First-principles data

Task: estimate the SevenNet-0+D3(BJ) (machine-learned potential) result for SrZrO2I2 (space group P4mm).
Answer: atomic volume 22.6 Å³ per atom

Q: What does PBE+D3(BJ) give for WMo2ReS8 (space group Pmm2) (+0.75% uniaxial deformation along [001])?
A: The largest S–ligand distance in the first coordination shell is 2.446 angstrom and the average strain perpendicular to the loading direction is -0.125 %.

Task: estimate the r²SCAN result for 3C-Ag.
Answer: unit-cell edge length a 4.107 angstrom, crystal density 10.35 g/cc, average nearest-neighbor distance 2.904 angstrom and minimum distance from Ag to any other atom 2.904 angstrom
When it is measured, a = 4.09 Å (fcc, 300 K, derived from recommended density) and the density is 10.5 g/cm³ (bulk).

Task: estimate the GGA-PBE result for HfNbZrTiO8 (space group I-4) ((001)-plane biaxial strain: +3.6%).
Answer: max. atomic spin moment m_s 0.450 μ_B and average in-plane stress (tensile positive) 13.71 GPa

Q: What does LDA give for a sheet of SnVS2Se2 (on the lattice of SnHfS2Se2)?
A: The workfunction is 6.01 eV.

Task: estimate the MACE-MPA-0 (machine-learned potential) result for Si3GeSn2 (space group I-4m2) (+4.5% [001]/[110] shear strain).
Answer: E_strained − E_unstrained 5.597 meV atom⁻¹ and σ_shear 1.560 GPa

Task: estimate the rSCAN result for Cu2V2O7 (space group C2/m).
Answer: theoretical direct gap E_g,dir 1.496 eV

Q: What does GGA-PBEsol give for MgSO4 (space group Cmcm) (+1.6% uniaxial strain along [010])?
A: The largest O–ligand distance in the first coordination shell is 1.507 angstrom and the average strain perpendicular to the loading direction is -0.286 %.

Q: What does r²SCAN give for CSiO4 (space group Imm2) (at 7.5 GPa)?
A: The average electron effective mass is 0.66 mₑ.

Task: estimate the GGA-PBEsol result for InBN2 (space group R3m) (remark: without LO-TO splitting).
Answer: highest Γ-point phonon frequency 1152 cm⁻¹

Task: estimate the GGA-PBEsol result for ZnB2CSi (space group Pmn2_1) (under 4.5 GPa pressure).
Answer: theoretical bandgap 0.00 eV

Task: estimate the GGA-PBE result for CuAu-ordered Ga2SbAs (space group P-4m2) ((110)-plane biaxial strain: +1.6%).
Answer: lowest zone-center optical phonon frequency (negative if imaginary) 61.46 cm⁻¹

Task: estimate the GGA-PBE result for Zn3S2Se (space group P3m1) (-1.2% biaxial strain in the (11-20) plane).
Answer: strain component in the direction normal to (11-20) 0.886 %

Task: estimate the HSE06@PBE result for SnSiO4 (space group P-6m2).
Answer: theoretical bandgap 4.69 eV

Task: estimate the GGA-PBEsol result for Al2GaPAs2 (space group Immm) (under 2 GPa pressure).
Answer: unit-cell edge length a 3.578 angstrom, lattice constant b 5.152 angstrom, unit cell dimension c 11.23 angstrom, crystal density 4.885 g/cc and average nearest-neighbor distance 2.534 angstrom

Task: estimate the GGA-PBE result for Li2TaNbO6 (space group P4/mmm) (remark: doubtful).
Answer: average electron effective mass 0.40 mₑ

Task: estimate the PET-MAD-S 1.6 (machine-learned potential) result for cubic SrHfO3.
Answer: polycrystalline P-wave velocity 6.421 km s⁻¹, speed of sound (shear waves, polycrystal) 3.767 km s⁻¹ and Debye temperature derived from elastic moduli 516.6 K
Measurements on SrHfO3 (orthorhombic perovskite, Pnma) find a longitudinal speed of sound of 6118 m/s (ceramic, 298 K, 91% dense, ultrasonic pulse-echo), a transverse speed of sound of 3.531 km/s (ceramic, 298 K, 91% dense, ultrasonic pulse-echo) and a Debye temperature of 490 K (ceramic, from elastic constants, 91% dense, ultrasonic pulse-echo).

Task: estimate the PET-OMat-S (machine-learned potential) result for BaMnGe2 (space group I4/mmm).
Answer: Hill shear modulus 20.10 GPa, E_VRH 51.75 GPa, ν_H 0.287, polycrystalline P-wave velocity 3.438 km s⁻¹, speed of sound (shear waves, polycrystal) 1.879 km s⁻¹ and Debye temperature derived from elastic moduli 214.5 K

Q: What does GGA-PBE give for MnFeAs (space group P4/nmm) (+1.5% uniaxial strain along [110])?
A: The atomic volume is 13.6 Å³ per atom.
In the lab, unstrained MnFeAs (P4/nmm) shows a volume of 14.00 Å³/atom (diffraction).

Task: estimate the GGA-PBEsol result for rock-salt InN.
Answer: polycrystalline P-wave velocity 6.137 km s⁻¹, speed of sound (shear waves, polycrystal) 3.514 km s⁻¹ and Debye temperature derived from elastic moduli 501.6 K
In the lab, InN (wurtzite, P63mc) shows a Debye temperature of 660 K (calorimetric, calorimetry).

Q: What does GGA-PBEsol give for ZrMoP2 (space group Imm2) (+1% uniaxial deformation along [001])?
A: The atomic volume is 16.0 Å³ per atom.

Q: What does GGA-PBE give for Cs4AgF5 (space group C2/m)?
A: The average electron effective mass is 0.76 mₑ.

Q: What does r²SCAN give for Th3Au4 (space group R-3)?
A: The atomic volume is 24.7 Å³ per atom.

Q: What does PBE+U give for K2CaFeF7 (space group Imma)?
A: The max. atomic spin moment m_s is 4.440 μ_B.